Q: What does HSE06 give for Sr12Lu23InO48 (Cm)?
A: The calculated band gap E$_{g}$ is 4.77 eV.

Task: estimate the PBEsol result for Mn$_{2}$SiS$_{4}$ (#62).
Answer: E$_{f}$ -0.56 eV/atom

Task: estimate the r²SCAN result for the (10-12) surface of LaMgNi2Si2 (P-3m1) (remark: on (10−12), nearest to La and Si).
Answer: r2SCAN E$_{act}$ for NH$_{3}$_ads dissociation 1.10 eV, activation barrier E$_{a}$ for dissociative adsorption of NH$_{3}$(g) calculated with the r2SCAN functional 0.19 eV, E$_{ads}$(dissociated NH$_{3}$, adjacent fragments, r2SCAN) -0.80 eV and transition-state energy E$_{TS}$ for dissociative adsorption of NH$_{3}$ (r²SCAN) 0.186 eV

Task: estimate the HSE06+D3 result for PrSc15In16S48 (P1) (remark: 4f moments left out).
Answer: magnetization M 0.00 μB per atom

Task: estimate the r²SCAN result for La$_{2}$Ru$_{3}$Ge$_{5}$ (#72).
Answer: mean atomic volume 18.7 Å3/atom

Task: estimate the r2SCAN+rVV10 result for an AgScSe$_{2}$(11$\bar{2}$0) slab (#156).
Answer: E$_{surf}$ 0.66 J/m²

Task: estimate the r²SCAN result for PtSi$_{64}$ (#166).
Answer: calculated band gap E$_{g}$ 0.52 eV

Q: What does r²SCAN give for Nb$_{4}$ReAl$_{3}$ (#140)?
A: The mass per unit volume is 8.02 g/cm^3, the cohesive energy is 5.83 eV/atom and the D(E$_{F}$) is 0.43 per eV per atom.

Q: What does HSE06 give for rock-salt germanium telluride?
A: The calculated minimum direct energy gap is 0.49 eV and the calculated band gap with SOC is 0.34 eV.
In the lab, GeTe (distorted rock salt, R3m) shows a band gap of 0.6 eV.

Task: estimate the HSE06, as a correction to r2SCAN+rVV10 result for the (110) surface of AgGaTe2 (I-42d).
Answer: IP_HSE06 5.35 eV and EA (HSE06) 3.96 eV

Task: estimate the r²SCAN result for GaTaF6 (Fm-3m).
Answer: mean atomic volume 23.2 Å3/atom

Q: What does r2SCAN+rVV10 give for Sr$_{2}$Al$_{2}$O$_{5}$ (#46)?
A: The mean atomic volume is 12.3 Å3/atom.

Q: What does G0W0 with spin-orbit coupling give for Mg$_{2}$Cd$_{3}$Se$_{5}$ (#119)?
A: The calculated band gap E$_{g}$ is 2.58 eV.

Q: What does HSE06 give for MnAgF4 (P2_1/c) (remark: the magnetic order is undecided)?
A: The magnetization M is 0.67 μB per atom.

Task: estimate the r²SCAN result for BaBe2(BO3)2 (Fddd).
Answer: mass per unit volume 3.78 g/cm^3, decomposition energy (negative if stable) -12 meV atom⁻¹ and cohesive energy 6.50 eV/atom

Task: estimate the optB86b-vdW result for SnGe2As3 (C2/m).
Answer: E$_{f}$ -0.02 eV/atom